DFT results

## Sc3NiSi3 in #12
DFT-PBE results
net spin moment: 0.00 μB per atom

## Fe2MnNi in P2/m
DFT-PBE results
remark: not the ground state
net spin moment: 1.11 μB per atom

## CaRu2SnO6 in #155
revTPSS results
net spin moment: 0.25 μB per atom

## ZnGaPS in #160, -1% equibiaxial strain in (0001)
WC results
average volume per atom: 19.6 A^3/atom

## ZrWC2 in #187
DFT-r2SCAN results
bulk modulus B0: 275 GPa

## Y2Ni3Ge4 in #64
DFT-PBE results
average volume per atom: 16.3 A^3/atom

## cubic perovskite CsCaF3 in #221, +2% equibiaxial strain in (001), other strain components zero
DFT-PBEsol results
average nearest-neighbor distance ⟨dNN⟩: 2.453 Å
shortest center-to-vertex distance in the Ca coordination polyhedron: 2.243 Å
longest center-to-vertex distance in the Ca coordination polyhedron: 2.288 Å

## Cd2Mg2S3Te in #156
DFT-r2SCAN results
calculated direct band gap: 0.843 eV

## C5SiN8 in #82
DFT-PBE results
average volume per atom: 7.5 A^3/atom

## β-AgBiSe2, -1.2% equibiaxial strain in (11-20)
SevenNet-0 (machine-learned potential) results
average volume per atom: 25.1 A^3/atom
experiment: unstrained AgBiSe2 (R-3m): volume 24.77 Å³/atom (diffraction)

## W2SSe3 in P3m1, -1% uniaxial strain along [1-100]
PBE+D3(BJ) results
harmonic average of the effective mass of holes over crystal directions: 0.806 m_0
E_strain: 1.299 meV per atom
tension-positive uniaxial stress: -2.109 GPa

## MoS2, sheet, on the lattice of MoSe2
PET-OMat-S (machine-learned potential) results
minimum optical phonon frequency ω_min at the Γ point (imaginary modes negative): 261.5 cm-1

## K2TeBr6 in #225, under an applied pressure of 2 GPa
DFT (LDA) results
minimum optical phonon frequency ω_min at the Γ point (imaginary modes negative): -43.35 cm-1

## Te in #221, uniaxial [110] strain of -2%
DFT-r2SCAN results
density: 6.566 g/cm3
average nearest-neighbor distance ⟨dNN⟩: 3.182 Å
shortest center-to-vertex distance in the Te coordination polyhedron: 3.182 Å
longest center-to-vertex distance in the Te coordination polyhedron: 3.189 Å
mean transverse normal strain: 0.881 %
experiment: unstrained Te (hexagonal-rhombohedral, P3121): density 6.25 g/cm³

## ThOs2Si2 in #139, uniaxial [001] strain of +3%
DFT-r2SCAN results
mean transverse normal strain: -0.757 %

## BiNbSe4 in #187, -1.2% equibiaxial strain in (0001)
PBE+D3(BJ) results
(0001) out-of-plane strain: 1.048 %